Calculated properties

r2SCAN run on ordered PbTi0.5Zr0.5O3 in #99 (remark: doubtful) finished: lattice parameter c = 8.562 Å
HSE06 run on RbAu3Si in R3m, +1% biaxial strain in the (11-20) plane finished: lattice parameter c = 8.832 Å, mass density = 9.761 g cm⁻³, ⟨d_NN⟩ = 2.643 Å, smallest first-neighbour distance of silicon = 2.446 Å, maximum first-shell bond length around silicon = 2.653 Å, strain component in the direction normal to (11-20) = -0.844 %
r2SCAN run on AgCo7 in P4/mmm (remark: doubtful: two programs disagree under PBEsol) finished: lattice parameter c = 14.29 Å
r2SCAN+D3(BJ) run on NbBSe in #166, -0.75% uniaxial strain along [1-100] finished: lattice parameter c = 29.70 Å, mass density = 6.789 g cm⁻³, ⟨d_NN⟩ = 2.285 Å, smallest first-neighbour distance of niobium = 2.421 Å, maximum first-shell bond length around niobium = 2.585 Å, mean transverse strain ε_trans = 0.149 %
r2SCAN+D3(BJ) run on vanadyl molybdate in #85 (remark: doubtful: two programs disagree under rVV10) finished: lattice parameter c = 4.210 Å [experiment: a = 6.608, c = 4.265 Å (diffraction)]
r2SCAN run on MgInAlSe4 in #82, +1% biaxial strain in the (110) plane finished: lattice parameter c = 11.05 Å, mass density = 4.108 g cm⁻³, ⟨d_NN⟩ = 2.456 Å, smallest first-neighbour distance of indium = 2.605 Å, maximum first-shell bond length around indium = 2.611 Å, strain component in the direction normal to (110) = -0.721 %
r2SCAN+rVV10 run on ordered Sn0.5Ge0.5S0.25Se0.75 in #6, +1% biaxial strain in the (001) plane (remark: doubtful: two programs disagree under rVV10) finished: lattice parameter c = 11.10 Å, strain component in the direction normal to (001) = -0.582 %
HSE06 run on LiAg2SbS4 in #82, +0.5% uniaxial strain along [110] finished: lattice parameter c = 11.19 Å, mass density = 4.157 g cm⁻³, ⟨d_NN⟩ = 2.421 Å, smallest first-neighbour distance of antimony = 2.353 Å, maximum first-shell bond length around antimony = 2.354 Å, mean transverse strain ε_trans = -0.164 %
r2SCAN run on W3Te4 in #176, +3% uniaxial strain along [1-100] finished: lattice parameter c = 3.523 Å, mass density = 10.14 g cm⁻³, ⟨d_NN⟩ = 2.733 Å, smallest first-neighbour distance of tellurium = 2.721 Å, maximum first-shell bond length around tellurium = 3.291 Å, mean transverse strain ε_trans = -0.740 %
r2SCAN run on RbScC2S4O2 in #2 (remark: doubtful: two programs disagree under PBEsol) finished: lattice parameter c = 7.545 Å
r2SCAN run on SnB2TiO6 in #148, +1.6% biaxial strain in the (11-20) plane finished: lattice parameter c = 16.33 Å, mass density = 4.148 g cm⁻³, ⟨d_NN⟩ = 1.551 Å, smallest first-neighbour distance of boron = 1.375 Å, maximum first-shell bond length around boron = 1.379 Å, strain component in the direction normal to (11-20) = -0.963 %
r2SCAN run on ordered chalcopyrite zinc tin phosphide, +1.6% biaxial strain in the (100) plane finished: lattice parameter c = 11.51 Å, mass density = 4.447 g cm⁻³, ⟨d_NN⟩ = 2.429 Å, smallest first-neighbour distance of tin = 2.533 Å, maximum first-shell bond length around tin = 2.534 Å, strain component in the direction normal to (100) = -1.564 % [experiment: unstrained ZnSnP2 (chalcopyrite, I-42d): a = 5.651, c = 11.302 Å (ordered, X-ray diffraction), density 4.53 g/cm³ (from lattice constants)]
r2SCAN run on NaIrF6 in #148, +3% uniaxial strain along [1-100] (remark: doubtful: two programs disagree under PBEsol) finished: lattice parameter c = 14.75 Å, mean transverse strain ε_trans = -0.349 % [experiment: unstrained NaIrF6 (R-3): a = 5.37, c = 14.7 Å (powder XRD)]
r2SCAN run on Ga4N3As in #156, +1.5% biaxial strain in the (10-10) plane finished: lattice parameter c = 11.45 Å, mass density = 5.853 g cm⁻³, ⟨d_NN⟩ = 2.019 Å, smallest first-neighbour distance of gallium = 1.954 Å, maximum first-shell bond length around gallium = 2.040 Å, strain component in the direction normal to (10-10) = -1.129 %
HSE06 run on SrBi2O6 in #162, +3% biaxial strain in the (10-10) plane finished: lattice parameter c = 5.554 Å, mass density = 6.712 g cm⁻³, ⟨d_NN⟩ = 2.149 Å, smallest first-neighbour distance of strontium = 2.605 Å, maximum first-shell bond length around strontium = 2.677 Å, strain component in the direction normal to (10-10) = -2.160 % [experiment: unstrained SrBi2O6 (P-31m): a = 5.541, c = 5.34 Å (diffraction)]
r2SCAN+rVV10 run on niobium tetrafluoride in #139, +2% uniaxial strain along [100] finished: lattice parameter c = 7.792 Å, mass density = 4.272 g cm⁻³, ⟨d_NN⟩ = 1.945 Å, smallest first-neighbour distance of fluorine = 1.873 Å, maximum first-shell bond length around fluorine = 2.075 Å, mean transverse strain ε_trans = -0.102 % [experiment: unstrained NbF4 (I4/mmm): density 4.01 g/cm³ (powder, directly observed density); unstrained NbF4 (tetragonal SnF4 type, I4/mmm): a = 4.08, c = 8.16 Å (X-ray diffraction)]
r2SCAN run on ZnWN2 in #194, -1.5% biaxial strain in the (10-10) plane finished: lattice parameter c = 10.63 Å, mass density = 11.88 g cm⁻³, ⟨d_NN⟩ = 2.119 Å, smallest first-neighbour distance of nitrogen = 2.109 Å, maximum first-shell bond length around nitrogen = 2.182 Å, strain component in the direction normal to (10-10) = 0.920 %
PBEsol run on CaCrMnP2 in I-4m2, -1.5% biaxial strain in the (100) plane finished: lattice parameter c = 9.910 Å, mass density = 4.813 g cm⁻³, ⟨d_NN⟩ = 2.402 Å, smallest first-neighbour distance of calcium = 2.971 Å, maximum first-shell bond length around calcium = 3.158 Å, strain component in the direction normal to (100) = 1.045 %
r2SCAN run on LaLuCu2O2Se2 in #99, +2% biaxial strain in the (100) plane finished: lattice parameter c = 8.949 Å, mass density = 7.508 g cm⁻³, ⟨d_NN⟩ = 2.377 Å, smallest first-neighbour distance of lutetium = 2.194 Å, maximum first-shell bond length around lutetium = 2.236 Å, strain component in the direction normal to (100) = -1.160 %
r2SCAN run on TeO3 in R-3c, +1.6% biaxial strain in the (10-10) plane finished: lattice parameter c = 13.29 Å, mass density = 6.170 g cm⁻³, ⟨d_NN⟩ = 1.923 Å, smallest first-neighbour distance of tellurium = 1.922 Å, maximum first-shell bond length around tellurium = 1.931 Å, strain component in the direction normal to (10-10) = -0.817 % [experiment: unstrained TeO3 (R-3c): a = 4.9, c = 13.02 Å (powder X-ray diffraction), density 5.1 g/cm³]
r2SCAN run on K2Na2OSe in #99, -0.8% biaxial strain in the (100) plane finished: lattice parameter c = 7.021 Å, mass density = 2.742 g cm⁻³, ⟨d_NN⟩ = 2.684 Å, smallest first-neighbour distance of sodium = 2.472 Å, maximum first-shell bond length around sodium = 2.498 Å
r2SCAN run on In2ZrF6 in #12, -2% uniaxial strain along [100] (remark: doubtful: the cell may not be fully relaxed) finished: lattice parameter c = 7.192 Å, mass density = 4.187 g cm⁻³, mean transverse strain ε_trans = 0.551 %
r2SCAN run on W5Mo4 in I4/mmm, -2% biaxial strain in the (100) plane finished: lattice parameter c = 3.098 Å, mass density = 15.63 g cm⁻³, ⟨d_NN⟩ = 2.712 Å, smallest first-neighbour distance of molybdenum = 2.711 Å, maximum first-shell bond length around molybdenum = 2.717 Å, strain component in the direction normal to (100) = 1.455 %
r2SCAN run on CdCuOS in #129, -0.75% biaxial strain in the (100) plane finished: lattice parameter c = 8.890 Å, mass density = 5.793 g cm⁻³, ⟨d_NN⟩ = 2.306 Å, smallest first-neighbour distance of copper = 1.926 Å, maximum first-shell bond length around copper = 1.938 Å, strain component in the direction normal to (100) = 0.520 %